Computed values

| formula | symmetry | functional | remark | result | measured |
|---|---|---|---|---|---|
| LiYTe2 | R-3m | PBEsol | - | total (electronic + ionic) dielectric constant 19.9 | - |
| layered LiCoO2 | R-3m | PBEsol | without LO-TO splitting | highest phonon wavenumber at q = 0 (without LO–TO splitting) 586 cm-1 | highest zone-centre phonon 595 cm⁻¹ (rhombohedral layered, Raman spectroscopy) |